Calculated properties

IrCu (R-3m), started as C2/m by RPBE => energy of formation 0.10 eV/atom
InC6 (P6/mmm) by DFT (LDA) => density of states within about 0.2 eV of the Fermi level 0.249 states/eV per atom
ordered Si$_{0.5}$Ge$_{0.5}$ (Pmma), -3% (010) biaxial strain, out-of-plane dimension fixed by DFT (PBE) (remark: without LO-TO splitting) => top optical phonon 513 cm-1; vs experiment: Si0.5Ge0.5 (diamond-type random alloy, Fd-3m): highest zone-centre phonon 490 cm⁻¹ (film, 300 K, Raman scattering)
V$_4$NbSi$_3$ (I4/mcm), biaxially strained by +1.2% in the (001) plane by DFT (r2SCAN) => lattice constant a 9.611 Å, lattice constant c 4.785 Å, density 5.724 g/cm³, mean distance to the nearest neighbour 2.470 Å, shortest distance from V to its first shell of neighbours 2.496 Å, longest distance from V to its first shell of neighbours 3.147 Å
ZnGeO$_2$ (Cmc2$_1$) by DFT (LDA) (remark: doubtful: it includes the strain energy of another functional's geometry) => energy of formation -1.40 eV/atom
NbTaNa$_2$O$_6$ (R3), external pressure of 4 GPa by DFT (PBEsol) (remark: doubtful) => hole mass (harmonic mean over directions) 5.106 m_e
Al$_5$CuNi$_3$Ru (P4mm), shear strain of +1.2% between the [100] and [001] directions by DFT (r2SCAN) => theoretical band gap 0.00 eV
WTeO$_6$ (Pmmn) by DFT (PBE) (remark: doubtful) => density of states within about 0.4 eV of the Fermi level 0.208 states/eV per atom
NbZr$_3$C$_4$ (Pm$\bar{3}$m) by optB88-vdW (remark: doubtful: it includes the strain energy of another functional's geometry) => energy of formation -0.96 eV/atom
Al$_2$GaScO$_6$ (R3), biaxially strained by +2.4% in the (10$\bar{1}$0) plane by CHGNet 0.3.0 (machine-learned potential) => volume 10.1 Å³/atom
aktashite (Hg$_3$Cu$_6$As$_4$S$_{12}$), [0001] axis strained uniaxially by +1% by DFT (PBE) (remark: doubtful: the gap is so narrow that the bands may be inverted) => hole mass (harmonic mean over directions) 0.205 m_e
HfCl$_4$ (P2/c) by PBE0@PBE => theoretical band gap 6.20 eV
Sc5GaN6 (P-3m1) by DFT (PBEsol) => energy of formation -1.74 eV/atom
Al$_2$BiLuO$_6$ (R32) by DFT (PBE) => energy of formation -2.67 eV/atom
BaSr2Zr3O9 (P-3m1) by DFT (PBE) => energy of formation -3.25 eV/atom
InGaSe2 (R3m), +1% biaxial strain in the (0001) plane by HSE06@PBE => theoretical smallest direct gap 0.709 eV
paraelectric SnPS$_3$, biaxially strained by -0.75% in the (001) plane by DFT (PBE) => longest distance from S to its first shell of neighbours 2.054 Å, strain normal to the (001) plane 0.806 %
Fe2Ta (P63/mmc), on the lattice of Fe2W by DFT (PBE) (remark: doubtful) => mean distance to the nearest neighbour 2.448 Å, mean distance from the Ta site to its 16 nearest neighbours 2.783 Å
Ge3C (P3m1) by DFT (PBE) => energy of formation 0.57 eV/atom
SnSe$_2$O$_6$ (Pa$\bar{3}$) by PET-MAD-S 1.6 (machine-learned potential) => volume 15.4 Å³/atom
Ga$_2$SbBN$_4$ (P$\bar{6}$m2), lattice fixed to that of Ga$_2$AlBN$_4$ by DFT (PBEsol) => density of states within about 0.2 eV of the Fermi level 0.199 states/eV per atom
ZnSnN2 (R3m) by AM05 => volume 13.8 Å³/atom
Pd$_2$CaAs$_2$ (I4/mmm), biaxially strained by +2% in the (001) plane by SevenNet-l3i5 (machine-learned potential) => energy relative to the unstrained cell 3.098 meV/atom, mean in-plane stress, positive in tension 1.245 GPa
AlLuO$_3$ (R3m) by DFT (PBE) => volume 11.6 Å³/atom
cubic AlLaO$_3$ (Pm$\bar{3}$m), +2% (111) biaxial strain, out-of-plane dimension fixed by PET-OMat-S (machine-learned potential) => lowest optical phonon at the zone centre (negative if imaginary) 92.25 cm⁻¹
Hf3RuN4 (R-3m) by revTPSS => density of states within about 0.2 eV of the Fermi level 0.233 states/eV per atom
Pb$_3$Ca (Pm$\bar{3}$m) by DFT (PBEsol) => lowest optical phonon at the zone centre (negative if imaginary) 42.22 cm⁻¹
Hf$_3$SrBa$_2$O$_9$ (Pmm2) by MACE-MPA-0 (machine-learned potential) => bulk modulus 159 GPa
NiRuGe$_2$ (P2$_1$/m) by DFT (PBE) => density of states within about 0.2 eV of the Fermi level 0.409 states/eV per atom
MgLi$_2$Si$_2$O$_6$ (R$\bar{3}$) by HSE06@PBE => theoretical band gap 5.28 eV
GeSi$_6$C$_7$ (R3m) by SevenNet-0 (machine-learned potential) (remark: without LO-TO splitting) => top optical phonon 833 cm-1
AlInSc$_2$N$_4$ (C2/m), shear strain of +4.5% between the [100] and [010] directions by DFT (PBE) => mean electron mass 0.63 m_e